Simulation summary

Q: What does DFT (PBE) give for ScMnCo [Amm2] (-1% biaxial strain in the (100) plane) (remark: doubtful)?
A: The magnetic moment is 0.26 Bohr magnetons per atom.

Task: estimate the DFT (PBEsol) result for FeCoPdNi [Pmmm, orthorhombic].
Answer: magnetic moment 1.40 Bohr magnetons per atom
In experiments on FeCoPdNi (alloy, Fm-3m), the saturation moment per atom is 1.453 μB (50 K, isothermal magnetization).

Task: estimate the PBE+U result for K2Co3Ge5O14 [P-1, triclinic].
Answer: magnetic moment 0.38 Bohr magnetons per atom

Task: estimate the PBE+D3(BJ) result for NiPS3 [C2/m] (+0.5% uniaxial strain along [100]).
Answer: magnetic moment 0.00 Bohr magnetons per atom

Q: What does DFT (PBE) give for TiNbVN3 [Imm2, orthorhombic] (uniaxial strain ε = -1.5% along [100])?
A: The magnetic moment is 0.10 Bohr magnetons per atom.

Task: estimate the PBE+U result for Gd2Pt3Ge2 [Pbam, orthorhombic].
Answer: magnetic moment 2.01 Bohr magnetons per atom

Task: estimate the DFT (PBE) result for Na2Ti2Sb2O [I4/mmm, tetragonal] (+2.4% equibiaxial strain in (001), other strain components zero).
Answer: magnetic moment 0.11 Bohr magnetons per atom

Q: What does RPBE give for CuCrO2 [C2/m, monoclinic] (under 20 GPa pressure)?
A: The magnetic moment is 0.00 Bohr magnetons per atom.

Task: estimate the DFT-LDA result for Fe3Sn [Fm-3m, cubic].
Answer: magnetic moment 1.62 Bohr magnetons per atom
As measured, Fe3Sn (P63/mmc) has a net moment of 1.7 μB/atom (at 2 K, by SQUID magnetometry, on a single crystal).

Task: estimate the rSCAN result for Co [Fm-3m, cubic] (ferromagnetically ordered).
Answer: magnetic moment 1.85 Bohr magnetons per atom
As measured, Co (fcc, Fm-3m) has a saturation moment per atom of 1.7 μB (bulk phase value).

Q: What does SCAN give for Zr2CrB2 [P4/mbm] (spins ferromagnetic)?
A: The magnetic moment is 0.35 Bohr magnetons per atom.

Task: estimate the PBE0 result for Gd2O3 [Ia-3, cubic].
Answer: magnetic moment 2.80 Bohr magnetons per atom